As measured, Cu2O (Pn-3m) has a volume of 12.97 Å³/atom (diffraction). According to DFT-PBEsol, cuprous oxide (space group #224) has a volume per atom of 12.6 Å³ per atom. At the DFT-PBEsol level, Cs<sub>2</sub>CdS<sub>2</sub>O<sub>6</sub> (space group #166) shows a m<sub>e</sub>* of 0.57 m0. At the DFT-PBEsol level, Fe<sub>2</sub>Co<sub>3</sub>Pt (space group #65) (-3% uniaxial strain along [001]) shows a volume per atom of 11.6 Å³ per atom. At the PBE+D3(BJ) level, HfSSe (space group P21/m) (+1.6% uniaxial strain along [001]) shows a calculated minimum vertical band gap of 0.760 eV. At the DFT-PBE level, NiTeSe (space group #156) shows a volume per atom of 21.3 Å³ per atom. At the MACE-MPA-0 (machine-learned potential) level, Cd<sub>2</sub>Zn<sub>2</sub>S<sub>3</sub>Se (space group #156) (+1.5% uniaxial strain along [0001]) shows a volume per atom of 24.3 Å³ per atom. Experiment gives SrPd2 (Fd-3m) a volume of 19.97 Å³/atom (diffraction). At the PET-MAD-S 1.6 (machine-learned potential) level, C15 SrPd<sub>2</sub> shows a volume per atom of 20.2 Å³ per atom. According to DFT (r2SCAN), nisbite (nickel diantimonide) (+0.8% biaxial strain in the (010) plane) has a N(E) within ~0.2 eV of E<sub>F</sub> of 0.387 states/eV per atom, a total energy per atom referenced to zero strain of 1.755 meV per atom and a ⟨σ<sub>∥</sub>⟩ (tension positive) of 1.581 GPa. At the revPBE+D3(BJ) level, AgCu<sub>2</sub>Al<sub>3</sub>O<sub>6</sub> (space group #12) (-1.5% biaxial strain in the (001) plane) shows a m<sub>e</sub>* of 0.62 m0. According to WC, Sc<sub>5</sub>AlN<sub>6</sub> (space group #187) has a m<sub>e</sub>* of 0.42 m0. At the rev-vdW-DF2 level, NaInF<sub>4</sub> (space group #166) shows a volume per atom of 13.2 Å³ per atom. At the PET-OMAD-S (machine-learned potential) level, GaAl<sub>5</sub>N<sub>6</sub> (space group #6) shows a Debye temperature Θ<sub>D</sub> from the average sound velocity of 821.7 K. Experimentally, BN (hexagonal (layered), P63/mmc) has a smallest direct gap of 6.42 eV (film, 300 K, photocurrent excitation spectroscopy). According to DFT (r2SCAN), w-BN (space group P63mc) has a calculated minimum vertical band gap of 8.943 eV. At the SevenNet-0 (machine-learned potential) level, Cu<sub>2</sub>CdO<sub>4</sub> (space group #141) shows an elastic stiffness constant C<sub>44</sub> of 14.98 GPa, a Voigt-Reuss-Hill Poisson ratio ν<sub>VRH</sub> of 0.394, a longitudinal wave velocity of the polycrystalline aggregate of 3.364 km/s, a S-wave velocity of the polycrystalline material of 1.405 km/s and a Debye temperature Θ<sub>D</sub> from the average sound velocity of 202.6 K. When Lu2Mn2O7 (Fd-3m) is measured, a = 9.815 Å (powder). At the PBE+U level, Lu2Mn2O7 (space group Fd-3m) shows a lattice parameter a of 9.883 angstrom. According to DFT-PBEsol, GaAlB<sub>2</sub>N<sub>4</sub> (space group #8) (remark: doubtful) has a m<sub>e</sub>* of 0.73 m0. According to MS2, a sheet of Bi5SbSeTe8 (+1% biaxial strain in its plane) has an electron affinity of 4.63 eV. At the DFT-PBE level, Zr<sub>2</sub>Au<sub>3</sub>In<sub>3</sub> (space group #38) shows a volume per atom of 20.7 Å³ per atom. According to DFT-PBEsol, Hg<sub>2</sub>ZnTe<sub>3</sub> (space group #5) (-2% biaxial strain in the (100) plane) (remark: without LO-TO splitting) has a highest Γ-point phonon frequency of 201 1/cm. According to PET-OMAD-S (machine-learned potential), Sc<sub>2</sub>BN<sub>3</sub> (space group #12) has a Hill-averaged shear modulus G<sub>H</sub> of 80.65 GPa and a modulus of elasticity (Hill average) of 201.5 GPa. According to DFT-PBEsol, Sc<sub>2</sub>AlN<sub>3</sub> (space group #164) has a lattice parameter a of 3.078 angstrom, a cell parameter along the c axis of 7.485 angstrom, a density ρ of 4.297 g/cm3 and a ⟨d<sub>NN</sub>⟩ of 2.155 angstrom. At the DFT-PBE level, zinc-blende SiGe (space group F-43m) shows a lattice parameter a of 5.597 angstrom, a density ρ of 3.816 g/cm3 and a ⟨d<sub>NN</sub>⟩ of 2.423 angstrom. At the HSE03 level, TiSi<sub>5</sub>C<sub>6</sub> (space group #156) shows a calculated bandgap energy of 1.44 eV. According to DFT (LDA), CrMoN<sub>2</sub> (space group #8) (remark: doubtful: it includes the strain energy of another functional's geometry) has an enthalpy of formation of -0.88 eV per atom.